{"formula": "Cd2SnO4", "sg": "Pbam", "xc": "r2SCAN", "average volume per atom [Å³ per atom]": 12.7, "measured": "volume 12.51 Å³/atom (diffraction)"}
{"formula": "alpha-trilithium nitride", "xc": "HSE06+D3", "calculated smallest direct gap [eV]": 2.54}
{"formula": "scheelite-type sodium metaperiodate", "xc": "r²SCANh", "calculated Eg [eV]": 3.71}
{"formula": "orthorhombic silicon(IV) selenide", "sg": "Ibam", "case": "at the r2SCAN+rVV10 geometry", "xc": "HSE06", "calculated Eg [eV]": 2.64, "measured": "SiSe2 (phase not stated): band gap 2.4 eV"}
{"formula": "MgB4", "sg": "Pnma", "xc": "MACE-MPA-0 (a learned potential that was trained on PBE), at its own relaxed structure and not DFT's", "heat of formation [eV per atom]": -0.07, "measured": "formation enthalpy -105.1 kJ/mol, or -0.2179 eV/atom (298 K)"}
{"formula": "monoclinic K₂Sn₂S₅", "sg": "C2/c", "case": "at the r2SCAN+rVV10 geometry", "xc": "r²SCAN0", "calculated Eg [eV]": 3.30, "measured": "band gap 2.36 eV (monoclinic)"}
{"formula": "cubic perovskite barium iridium trioxide", "xc": "optB86b-vdW", "lattice constant a [Å]": 4.032, "measured": "a = 4.101 Å (diffraction)"}
{"formula": "antifluorite potassium monoxide", "xc": "rev-vdW-DF2", "lattice constant a [Å]": 6.379, "measured": "a = 6.44 Å (fluorite, X-ray diffraction)"}